LaPtI (space group P-3m1), +2.25% biaxial strain in the (0001) plane / LDA / calculated minimum vertical band gap: 1.103 eV
MgZn2S3 (space group P3m1), on the lattice of MgCd2S3 / r²SCAN+rVV10 / calculated minimum vertical band gap: 2.123 eV
tetragonal MgZn₂SSe₂ (space group I4̄m2, #119), +1% biaxial strain in the (100) plane / BEEF-vdW / calculated minimum vertical band gap: 1.725 eV
MgBeZn2O4 (space group I-42m) / HSE06 / calculated minimum vertical band gap: 3.957 eV
orthorhombic CsHO (space group Cmc2₁, #36), -3% biaxial strain in the (001) plane / PBEsol / calculated minimum vertical band gap: 4.019 eV
monoclinic Sc₂In₃GaN₆ (space group C2/m, #12) / r²SCAN+D3(BJ) / calculated minimum vertical band gap: 2.379 eV
alpha-boron / HISS / calculated minimum vertical band gap: 2.673 eV; vs measured: B (amorphous): smallest direct gap = 1.38 eV (film, from spectral dependence of imaginary permittivity, optical constants)
CaBi2O6 (space group P-31m), +1% biaxial strain in the (0001) plane / DSH / calculated minimum vertical band gap: 4.030 eV
monoclinic HfPtSn₂S₈ (space group C2/m, #12) / r2SCAN / calculated minimum vertical band gap: 1.097 eV
orthorhombic-II zirconia / SOGGA11-X / calculated minimum vertical band gap: 6.610 eV; vs measured: ZrO2 (monoclinic, P21/c): smallest direct gap = 5.3 eV (electron energy loss spectroscopy)
hexagonal cesium magnesium bromide (CsMgBr₃) (space group P6₃/mmc, #194) / DD-r²SCANH / calculated minimum vertical band gap: 6.959 eV
triclinic La₂YScO₆ (space group P1, #1) / HSE06 / calculated minimum vertical band gap: 5.839 eV
tetragonal Ga₂AlN₃ (space group I4̄m2, #119), -2.25% biaxial strain in the (110) plane / DD-RSH-CAM / calculated minimum vertical band gap: 4.429 eV; vs measured: Ga2AlN3 (alloy, P63mc): band gap = 4.09 eV (film, photoluminescence peak)
WZ indium arsenide, +0.8% uniaxial strain along [0001] / HSE06 / calculated minimum vertical band gap: 0.385 eV; vs measured: InAs (wurtzite, P63mc): band gap = 0.48 eV (nanostructure, 10 K, polarized photocurrent spectroscopy)
chalcopyrite silver aluminum selenide (space group I4̄2d, #122), at 2 GPa / GLLB-SC / calculated minimum vertical band gap: 2.670 eV; vs measured: AgAlSe2 (I-42d) at ambient pressure: band gap = 2.55 eV
VNO2F6 (space group Cmmm), at 4 GPa / LDA / calculated minimum vertical band gap: 3.198 eV
trigonal BaCa₂Br₆ (space group P3̄1m, #162), +2.4% uniaxial strain along [0001] / LDA / calculated minimum vertical band gap: 4.614 eV
CdZn2SSe2 (space group Cm) / DD-r²SCANH / calculated minimum vertical band gap: 2.533 eV
zinc metagermanate ilmenite / GW (G0W0 from r²SCAN) / calculated minimum vertical band gap: 4.962 eV
monoclinic ordered CaTe₀.₆S₀.₂Se₀.₂ (space group Cm, #8), on the lattice of Sr5Te3SSe / HSE06 / calculated minimum vertical band gap: 2.994 eV
monoclinic strontium orthogermanate (Sr₂GeO₄) (space group P2₁/m, #11), at 6 GPa / r²SCANh / calculated minimum vertical band gap: 5.618 eV
LiNbO3-type magnesium titanate, +2% uniaxial strain along [11-20], other dimensions held / PBEsol / calculated minimum vertical band gap: 3.618 eV; vs measured: unstrained MgTiO3 (geikielite, R-3): band gap = 3.7 eV
monoclinic K₂HOCl (space group P2₁/m, #11) / sX-LDA / calculated minimum vertical band gap: 5.050 eV
ZnAl2O4 spinel (space group Fd-3m), -2.25% uniaxial strain along [110] / r2SCAN / calculated minimum vertical band gap: 4.742 eV
orthorhombic ordered Ga₀.₅Al₀.₅BP₂ (space group Amm2, #38) / LDA / calculated minimum vertical band gap: 0.673 eV
KBiF6 (space group P312) / HSE06 / calculated minimum vertical band gap: 5.864 eV
cubic Hf3N4 (space group I-43d) / WC / calculated minimum vertical band gap: 0.935 eV; vs measured: band gap = 1.8 eV (cubic Th3P4 type, nearly direct; spectroscopy combined with theory, soft X-ray spectroscopy)
tetragonal cadmium indium sulfide (CdIn₂S₄) (space group I4̄2m, #121) / PBE0+SOC / calculated minimum vertical band gap: 3.002 eV; vs measured: CdIn2S4 (Fd-3m): smallest direct gap = 2.47 eV (300 K, photovoltaic effect)
monoclinic Sr₂CP₂BrI (space group Cm, #8) / GW (G0W0 from r²SCAN) / calculated minimum vertical band gap: 3.155 eV
SrSc2HfO6 (space group R3) / HISS / calculated minimum vertical band gap: 7.320 eV / G_VRH: 78.49 GPa / Young's modulus (Voigt–Reuss–Hill average): 202.9 GPa / C11: 306.5 GPa / C12: 139.8 GPa / C13: 93.77 GPa
Al3P2As (space group Imm2), +1.5% biaxial strain in the (100) plane, other dimensions held / PBEsol / calculated minimum vertical band gap: 1.430 eV
Tl2CdZnF6 (space group Fm-3m) / HSE06 / calculated minimum vertical band gap: 5.235 eV